Calculated properties

[rigid-ion Morse (force field)] CaIrO3-type MgGeO3, ε_[010] = +2.25%, uniaxial: cell volume per atom = 9.5 Å³ per atom; vs lab value: unstrained MgGeO3 (C2/c): volume = 10.88 Å³/atom (293 K, diffraction)
[HSE] Ni2Al (Cmc2_1, no. 36), 5 GPa (remark: without LO-TO splitting): maximum zone-center phonon frequency (no LO-TO splitting) = 372 cm⁻¹